First-principles data

| Compound | Space group | Case | measured | Functional | Remark | Calculated smallest direct gap [eV] |
|---|---|---|---|---|---|---|
| ordered Sc0.5In0.5N | P3m1, trigonal | under biaxial strain of -3% in the (0001) plane | - | r2SCAN | - | 1.832 |
| AlP | R-3m, rhombohedral | at 12 GPa | AlP (zincblende, F-43m) at ambient pressure: smallest direct gap 3.62 eV (298 K) | revPBE+D3(BJ) | - | 0.661 |
| Rb2GeSe3 | C2/m | - | - | PBE0@PBE | - | 3.238 |
| Nb2O5 | Cmmm | +1.2% uniaxial strain along [100] | unstrained Nb2O5 (orthorhombic, Pbam): band gap 3.5 eV | PBE | - | 2.204 |
| GaN | - | 2D sheet | - | PBEsol | - | 2.501 |
| antifluorite Mg2Ge | Fm-3m, cubic | - | smallest direct gap 1.64 eV (antifluorite, E0 transition at k = 0, tentative assignment, electroreflectance) | WC | doubtful: the gap is so narrow that the bands may be crossed or inverted | 1.012 |
| CuP2BiSe6 | P-31c, trigonal | +0.75% axial strain in the [11-20] direction | unstrained CuP2BiSe6 (P-31c): band gap 1.2 eV (powder, 295 K, diffuse reflectance) | revPBE+D3 | - | 0.510 |
| SnS | - | sheet | - | HSE06 | - | 1.943 |
| CdS | P63/mmc, hexagonal | - | CdS (hexagonal, P63mc): band gap 2.42 eV | PBEsol | - | 0.654 |
| NbK3O8 | I-42m, tetragonal | - | - | r2SCAN | - | 3.461 |
| SnZnO2 | P4mm, tetragonal | at 2 GPa | - | LDA | - | 1.508 |
| ordered Sc0.5Al0.5N | P3m1, trigonal | at 9 GPa | - | GW (G0W0@PBE) | - | 4.545 |
| Ta2O5 | Cmmm | +0.8% biaxial strain in the (001) plane | unstrained Ta2O5 (Amm2): band gap 4.0 eV (powder, diffuse reflectance) | LDA | - | 2.672 |
| ordered Si0.25Ge0.75O2 | C2, monoclinic | under biaxial strain of -2.4% in the (010) plane | - | HSE06@PBE | - | 5.502 |
| rock-salt CsCl | Fm-3m, cubic | - | CsCl (CsCl type, Pm-3m): band gap 8.3 eV (mostly low-temperature values) | HSE06@PBE | - | 6.351 |
| PtHfS2Se2 | Pm, monoclinic | sheared by +4.5% between the [010] and [100] axes | - | PBE+D3(BJ) | - | 0.710 |
| WMo2Si6 | C222 | -1.5% uniaxial strain along [010] | - | HSE06 | - | 1.095 |
| cubic double perovskite InAgCs2Br6 | - | - | optical gap 2.36 eV (powder, diffuse reflectance) | HSE06 | - | 1.363 |
| In2BP2As | Imm2, orthorhombic | - | - | PBE0@PBE | - | 1.894 |
| wurtzite InN | - | - | band gap 0.7 eV (photoluminescence) | r2SCAN | doubtful: the gap is so narrow that the bands may be crossed or inverted | 0.062 |
| hexagonal CsMgCl3 | P63/mmc | +1.5% uniaxial strain along [0001] | unstrained CsMgCl3 (P63/mmc): band gap 8.5 eV | PBEsol | - | 4.906 |
| PbGeC2 | P-4m2 | -1% uniaxial strain along [110] | - | PBE+D3 | - | 1.114 |
| CdZnPbGeO6 | R3 | on the lattice of CdZnSnGeO6 | - | PBE | - | 0.931 |
| YKF4 | R-3m, rhombohedral | - | - | optB86b-vdW | - | 7.116 |
| Ga4C3 | R-3m, rhombohedral | - | - | PBEsol | - | 1.204 |
| h-BN | P63/mmc | +1.12% shear strain between [1-100] and [11-20] | BN (hexagonal (layered), P63/mmc): smallest direct gap 6.42 eV (film, 300 K, photocurrent excitation spectroscopy) | rev-vdW-DF2 | - | 3.518 |
| B1 CsF | - | - | - | GW (G0W0@PBE) | - | 8.587 |
| B3Sb2As | Imm2, orthorhombic | under biaxial strain of -0.75% in the (001) plane | - | PBEsol | - | 1.204 |
| ordered Sn0.5Si0.5O2 | Cmmm, orthorhombic | - | - | PBEsol | - | 1.500 |
| TaPb2ScO6 | Pmm2, orthorhombic | under biaxial strain of +0.5% in the (001) plane | - | LAK | - | 3.344 |
| CsCdClI2 | Pmmm | - | - | HSE06@PBE | - | 2.573 |
| NaLaTi2O6 | Fm-3m | on the lattice of NaLaHf2O6 | - | HSE06 | - | 2.833 |